{"compound": "rock-salt YS", "experiment": "bulk modulus 96.95 GPa", "method": "DFT-PBE", "K0 [GPa]": 97}
{"compound": "LiH", "space_group": "Fm-3m", "experiment": "bulk modulus 35.3 GPa (polycrystal, 298 K, isothermal, 6Li isotope, Born-Mayer fit, static compression)", "method": "PET-OMAD-S (machine-learned potential)", "K0 [GPa]": 37}
{"compound": "GeSi₂", "space_group": "P3m1, #156", "method": "DFT-PBEsol", "K0 [GPa]": 86}
{"compound": "Ti₄Fe₃Re", "space_group": "Im3̄m, #229", "method": "PET-OMAD-S (machine-learned potential)", "K0 [GPa]": 193}
{"compound": "TaGaN₂", "space_group": "P3m1, #156", "method": "DFT-PBEsol", "K0 [GPa]": 198}
{"compound": "Ru", "system": "at 9 GPa", "experiment": "Ru (P63/mmc) at ambient pressure: bulk modulus 316 GPa", "method": "DFT-PBEsol", "K0 [GPa]": 394}
{"compound": "Hf2ZrTiN4", "space_group": "I-4m2", "method": "DFT-r2SCAN", "K0 [GPa]": 274}
{"compound": "ZnGeN2", "space_group": "R-3m", "system": "-2.4% biaxial strain in the (0001) plane", "method": "DFT-PBEsol", "K0 [GPa]": 256}
{"compound": "CdTe", "system": "at 3 GPa", "experiment": "CdTe (zincblende, F-43m): bulk modulus 42 GPa (powder, high-pressure XRD)", "method": "DFT-PBEsol", "K0 [GPa]": 55}
{"compound": "Ag", "space_group": "Fm-3m", "system": "at 9 GPa", "experiment": "Ag (Fm-3m) at ambient pressure: bulk modulus 100.7 GPa (298 K, isothermal)", "method": "PET-OMAD-S (machine-learned potential)", "K0 [GPa]": 159}
{"compound": "ZnSe", "space_group": "Fm3̄m, #225", "experiment": "ZnSe (F-43m): bulk modulus 64 GPa", "method": "DFT-PBEsol", "K0 [GPa]": 83}
{"compound": "Pt2Ga3", "space_group": "P-3m1", "method": "DFT-PBEsol", "K0 [GPa]": 153}
{"compound": "ZrPtGe", "space_group": "F-43m", "method": "PET-OMAD-S (machine-learned potential)", "K0 [GPa]": 149}
{"compound": "rock-salt LiCl", "space_group": "Fm-3m", "experiment": "bulk modulus 31.5 GPa (NaCl type, mean cation polyhedral modulus, equals crystal's by symmetry)", "method": "DFT-PBEsol", "K0 [GPa]": 35}
{"compound": "CaI₂", "space_group": "Pnnm, #58", "method": "PET-OMAD-S (machine-learned potential)", "K0 [GPa]": 18}
{"compound": "InAlN2", "space_group": "R3m", "method": "PET-OMAD-S (machine-learned potential)", "K0 [GPa]": 158}